Within DFT (r2SCAN), Sr2CaHg3 (space group P-3m1, trigonal) (remark: doubtful: it includes the strain energy of another functional's geometry) is found to have a heat of formation of -0.58 eV/atom.

SnSTe (space group Pm, monoclinic) was studied in PBE+D3(BJ), where its mean density of states in a window of roughly ±0.4 eV centred on EF equals 0.384 states/eV per atom.

a TiAl2(001) slab (space group I4_1/amd, tetragonal) (film thickness 18.1 Å) was studied in DFT (r2SCAN) (remark: doubtful: it includes the strain energy of another functional's geometry), where its γ_surf equals 1.71 J m⁻².

Measurements on bulk BaCeO3 (perovskite, Pnma) find a band gap of 3.2 eV. Within DFT (PBEsol), the (001) surface of BaCeO3 (space group Pnma) (12.4 Å film) is found to have a calculated band-gap energy of 2.08 eV.

a TiVCo2Si2(100) slab (space group Pmn2_1, orthorhombic) (film thickness 7.2 Å) was studied in PET-MAD-S 1.6 (machine-learned potential), where its γ_surf equals 3.04 J m⁻².

Sb incorporated on the Pt sublattice (SbPt) in Cs2PtH6 (space group Fm-3m, cubic) (substitution level 1/4) was studied in DFT (r2SCAN) (remark: doubtful: it includes the strain energy of another functional's geometry), where its substitutional energy equals 5.04 eV.

Within PET-MAD-S 1.6 (machine-learned potential), Ga3AsSb2 (space group Imm2, orthorhombic) is found to have a heat of formation of -0.29 eV/atom.

In the lab, the (110) surface of GaSb (F-43m) shows an ionisation energy of 4.76 eV (single crystal, (110) face, photoelectric threshold). Within PBE+D3(BJ), the (110) facet of gallium antimonide (GaSb) (film thickness 17.3 Å) is found to have an ionization potential of 4.46 eV.

Measurements on Li2SiO3 (Cmc21) find a volume of 9.84 Å³/atom (diffraction). lithium metasilicate (Li2SiO3) (space group Cmc2_1, orthorhombic) was studied in PW91, where its cell volume per atom equals 10.2 Å3/atom.

a B2 YRh(110) slab (film thickness 4.8 Å) was studied in DFT (PBEsol), where its vacuum work function equals 3.39 eV.

NaLi3H8O4Cl4 (space group C2/m, monoclinic) was studied in SevenNet-0 (machine-learned potential), where its arithmetic mean of the Voigt and Reuss shear moduli equals 10.76 GPa, its Hill Young's modulus EH equals 28.10 GPa, its maximum zone-centre phonon frequency ω_max of the modelled cell equals 3396 cm-1, its alloy formation enthalpy from the Cmcm parent compounds LiH2OCl and NaH2OCl equals 1.914 meV/atom, its ν (Hill average) equals 0.305 and its longitudinal wave velocity of the polycrystalline aggregate equals 4.694 km s⁻¹.

SiGe2P4 (space group P2_1/m, monoclinic) was studied in PET-OMAD-S (machine-learned potential), where its cell volume per atom equals 22.2 Å3/atom.

A (111)-oriented slab of strontium fluoride (SrF2) (with a thickness of about 10 Å) was studied in hybrid DFT (HSE06), where its calculated Eg (direct) equals 8.197 eV.

thorite (thorium silicate) was studied in DFT (r2SCAN), where its elastic constant C44 equals 63.90 GPa, its ν (Hill average) equals 0.347, its longitudinal wave velocity of the polycrystalline aggregate equals 6.226 km s⁻¹, its aggregate shear-wave velocity VS equals 3.014 km s⁻¹ and its θD from elastic constants equals 423.7 K.

Within DFT (PBEsol), LaY2TaO7 (space group Cmcm, orthorhombic) is found to have a harmonic average of the effective mass of holes over crystal directions of 1.889 m_0.

Within DFT (PBEsol), a VWSi4(010) slab (space group Cmmm, orthorhombic) (film thickness 3.9 Å) is found to have a γ_surf of 2.53 J m⁻².